Computed values

* B2 CoTi (Pm-3m): revTPSS E_f -0.41 eV per atom; vs experiment: formation enthalpy = -82.6 kJ/mol (298 K, direct synthesis calorimetry)
* FeSnP2O8 (P2_1/m): PBE+U E_f -2.39 eV per atom
* ordered SnCd2Se1.5Te1.5 (Cm): DFT-PBE E_f -0.40 eV per atom
* LiAgTa2O6 (lithium silver tantalum oxide) (R32): DFT-PBE (remark: doubtful: it includes the strain energy of another functional's geometry) E_f -2.29 eV per atom
* Ta4ZrN5 (tantalum zirconium nitride) (P-6m2): PET-OMat-S (machine-learned potential) E_f -1.25 eV per atom
* Hf8C3N3 (Cm), Cm-ordered, unlike-pair fraction 67%: DFT-PBEsol E_f -1.31 eV per atom
* Sn2SO5 (C2/m): DFT (LDA) (remark: doubtful: it includes the strain energy of another functional's geometry) E_f -1.63 eV per atom
* RbNa2V3O9 (P-1): PBE+U E_f -2.37 eV per atom
* ordered Hg0.5Zn0.5Se0.5Te0.5 (R3m): DFT (LDA) E_f -0.29 eV per atom
* InSb (P4/mmm), started as Cmmm: DFT-r2SCAN E_f 0.15 eV per atom; vs experiment: InSb (F-43m): formation enthalpy = -7.44 kcal/mol (298 K)
* TiO2 (titanium oxide) (P6_222): TPSS (remark: doubtful: it includes the strain energy of another functional's geometry) E_f -3.00 eV per atom; vs experiment: TiO2 (tetragonal): formation enthalpy = -945.4 kJ/mol, or -3.266 eV/atom (298 K)
* YAgTi2O6 (yttrium silver titanium oxide) (I-42m): DFT-r2SCAN E_f -2.99 eV per atom
* Ho-Dy-Ni-Bi compound HoDy4Ni2Bi (I4/mcm): DFT-PBE E_f -0.47 eV per atom
* Heusler TaRu2Al (Fm-3m): DFT-PBE E_f -0.71 eV per atom
* Ag3Zn3SnGe (silver zinc tin germanide) (Pm): DFT-PBE (remark: doubtful: it includes the strain energy of another functional's geometry) E_f 0.11 eV per atom
* Ta3Te2 (tantalum telluride) (Aem2): MACE-MPA-0 (machine-learned potential) E_f -0.20 eV per atom
* ordered CdSe0.5S0.5, two-dimensional crystal: PET-OMat-S (machine-learned potential) E_f -0.41 eV per atom
* SnZnHgTe3 (tin zinc mercury telluride) (Imm2): PET-OMat-S (machine-learned potential) E_f -0.20 eV per atom
* InS (indium sulfide) (P-6m2): PET-OMat-S (machine-learned potential) (remark: doubtful: it includes the strain energy of another functional's geometry) E_f -0.53 eV per atom; vs experiment: InS (Pnnm): formation enthalpy = -138.1 kJ/mol, or -0.7157 eV/atom (298.15 K)
* hexagonal WSi2 (P6_222): DFT-PBEsol E_f -0.38 eV per atom; vs experiment: WSi2 (MoSi2-type, C11b, I4/mmm): formation enthalpy = -92 kJ/mol (298 K)
* Er-Y-Zn-Cd compound ErYZnCd (F-43m): DFT-PBEsol E_f -0.37 eV per atom
* SiNb3C2N2 (P-6m2): DFT (LDA) (remark: doubtful: it includes the strain energy of another functional's geometry) E_f -0.57 eV per atom
* MnFeSb (manganese iron antimonide) (P-62m): PET-OMat-S (machine-learned potential) E_f 0.16 eV per atom
* GeIn2Sb2Te7 (P3m1): MACE-MPA-0 (machine-learned potential) (remark: doubtful: it includes the strain energy of another functional's geometry) E_f -0.20 eV per atom